Computed values

## C8H6N2S6 (space group P21/c)
HSE06+D3 results
unit-cell parameter a: 4.214 angstrom
b: 9.997 angstrom
unit cell dimension c: 14.88 angstrom
mass density: 1.716 g/cm3
avg. NN distance rNN: 1.347 angstrom
cell angle beta (conventional cell): 94.99 deg
lab value: a = 4.046, b = 9.986, c = 14.858 Å (single crystal, 150 K, single-crystal X-ray diffraction, on the paper's own axes)

## Ni₄Fe₃Co (space group P4/mmm), applied [100]–[001] shear of +3%
SOGGA results
calculated band-gap energy: 0.00 eV

## Ru₂FeCrTa₂ (space group C2/m)
MACE-MPA-0 (machine-learned potential) results
V/N: 14.6 Å³/atom

## Lu3ScGe4 (space group Cm), -1% biaxial strain in the (010) plane
PBEsol results
remark: doubtful: the average over energy may be far from the value at the Fermi level itself, and can even change the other way
near-Fermi-level density of states (DOS, window half-width ≈ 0.2 eV): 0.453 states/eV per atom

## Al₂PtCo₃Rh₂ (space group Pmmm)
PBEsol results
near-Fermi-level density of states (DOS, window half-width ≈ 0.2 eV): 1.215 states/eV per atom
spin polarization near the Fermi level: -41.20 %
maximum spin magnetic moment on a single atom: 1.691 Bohr magnetons

## HgBr₂ (space group Cmc2₁), at 1.5 GPa
GW (G0W0 from PBE) results
calculated band-gap energy: 3.12 eV
lab value: HgBr2 (Cmc21) at ambient pressure: band gap 3.6 eV

## Fe3In4 (space group C2/m)
PBEsol results
near-Fermi-level density of states (DOS, window half-width ≈ 0.4 eV): 0.830 states/eV per atom
maximum spin magnetic moment on a single atom: 2.135 Bohr magnetons

## C₂₀H₂₀S₂ (space group P1̄), at 2 GPa
rVV10 results
remark: doubtful: two programs disagree under rVV10
effective mass of electrons: 2.10 mₑ

## Zr₃MgC (space group Pm3̄m)
MS1 results
calculated band-gap energy: 0.00 eV

## Nb₃B₄ (space group Immm)
rVV10 results
remark: doubtful: it includes the strain energy of another functional's geometry
enthalpy of formation: -0.72 eV per atom

## Y₂O₂Te (space group I4/mmm), -1% equibiaxial strain in (110)
vdW-DF-cx results
hole effective mass (harmonic mean over directions): 0.414 mₑ
strain energy: 2.338 meV/atom
mean in-plane stress (negative in compression): -1.864 GPa

## Al₄In₃P₄Sb₃ (space group R3m)
r²SCAN results
V/N: 26.2 Å³/atom